DFT results

According to r2SCAN, the (11-20) surface of Nb10Ge7 [P-31m] has a surface energy of 1.95 J/m2. At the HSE06 level, orthorhombic Y2GaSe [Cmcm] shows a theoretical E_g of 0.00 eV. At the r2SCAN level, a hexagonal Mn2V3O8(10-13) slab [P63mc] (remark: may be polar) shows a surface energy of 1.05 J/m2. According to r2SCAN+rVV10, PbCdTe2 [R-3m] has a cell volume per atom of 30.8 Å³/atom. According to r2SCAN, triclinic Ag4Cu8PtP3S16 [P1] has a formation energy per atom of -0.28 eV/atom. According to r2SCAN+rVV10, CaTeF6 [Fm-3m] has a magnetic moment per atom of 0.00 μB/atom. At the r2SCAN level, trigonal ScRh2F9 [P321] shows a formation energy per atom of -2.58 eV/atom. At the HSE06 level, monoclinic NiCo8Rh15S32 [C2/m] shows a calculated density of 5.33 g/cm^3 and an energy relative to competing phases of 13 meV per atom. According to r2SCAN, an orthorhombic YPd2Ge(201) slab [Pnma] has a surface energy of 1.31 J/m2. At the r2SCAN level, hexagonal Ca9Si5 [P63/m] shows a cell volume per atom of 27.2 Å³/atom. At the r2SCAN+U+rVV10 level, a monoclinic chromium(II) phosphate(011) slab [P21/c] shows a surface energy of 0.82 J/m2. At the PBEsol level, Ca6ZrS8 [Fm-3m] (compare: mixture) shows a PBEsol band gap of 1.94 eV. At the r2SCAN+rVV10 level, rhombohedral RbTaI6 [R-3] shows a cell volume per atom of 40.1 Å³/atom. At the r2SCAN level, rhombohedral AgIrS2 [R-3m] shows a calculated density of 7.71 g/cm^3, an energy relative to competing phases of -4 meV per atom and a cohesive energy of 4.36 eV/atom. At the r2SCAN+rVV10 level, hexagonal Nb3GaC2 [P63/mmc] shows a formation energy per atom of -0.66 eV/atom. In experiments on Zn3V2O8 (Cmce), the band gap is 2.96 eV (powder, UV-vis absorption edge with integrating sphere) and the density is 5000 kg/m³. At the HSE06 level, Zn3V2O8 [Cmce] shows a theoretical E_g (direct) of 4.60 eV, a calculated density of 4.86 g/cm^3 and an energy relative to competing phases of 29 meV per atom. According to HSE06, monoclinic Ag16Hg8MnSn7Se32 [Cm] has a theoretical E_g of 0.00 eV. In experiments on Ca3N2 (Ia-3), the formation enthalpy is -108.2 kcal/mol, or -0.9384 eV/atom (298 K). At the r2SCAN+rVV10 level, cubic calcium nitride [Ia-3] shows a formation energy per atom of -1.00 eV/atom. At the r2SCAN level, the (0001) surface of Nb2W3Mo4 [P-3m1] shows a surface energy of 3.29 J/m2. According to r2SCAN+rVV10, MgCdSn2P4 [I-4] has a calculated density of 4.14 g/cm^3, an energy relative to competing phases of -1 meV per atom and a cohesive energy of 3.32 eV/atom. As measured, Ge5As2Te8 (P-3m1) has a density of 6.2 g/cm³ (trigonal, direct measurement). According to r2SCAN+D4, trigonal Ge5As2Te8 [P-3m1] has a calculated density of 6.30 g/cm^3 and an energy relative to competing phases of 46 meV per atom. At the r2SCAN+rVV10 level, a rhombohedral Sc2S(10-14) slab [R-3m] shows a surface energy of 1.00 J/m2. According to r2SCAN, a monoclinic BaAu11Zn(041) slab [C2/m] has a work function φ of 4.41 eV. At the r2SCAN level, monoclinic sodium hafnate [C2/m] shows a calculated density of 6.17 g/cm^3 and a cohesive energy of 5.69 eV/atom. According to r2SCAN+rVV10, rhombohedral Ca2RhZn3 [R-3m] has a G-modulus of 35 GPa and a Young's modulus of 90 GPa. According to HSE06, Cu2BeSnTe4 [I-42m] has a theoretical E_g (direct) of 0.43 eV and a theoretical energy gap including spin-orbit interaction of 0.10 eV. At the r2SCAN level, tetragonal SrLaH5 [I41md] shows a calculated density of 4.20 g/cm^3, an energy relative to competing phases of 8 meV per atom and a cohesive energy of 3.16 eV/atom. At the r2SCAN level, a neutral Co vacancy in Co6AlSi [P4/mmm] (Co-rich) shows a formation enthalpy of 1.21 eV. In experiments on Sr2Sb2O7 (Imma), the band gap is 4.0 eV (weberite). At the G0W0 with spin-orbit coupling level, Sr2Sb2O7 [Imma] shows a theoretical E_g of 4.05 eV. At the r2SCAN+D4 level, monoclinic silver tetrachloroaurate [C2/c] shows a total (electronic + ionic) dielectric constant of 6.4. According to r2SCAN, cubic V6GaBi [Pm-3] has a K_0 of 116 GPa. At the r2SCAN+D4 level, monoclinic HfGe2F8 [C2/m] shows a formation energy per atom of -3.01 eV/atom.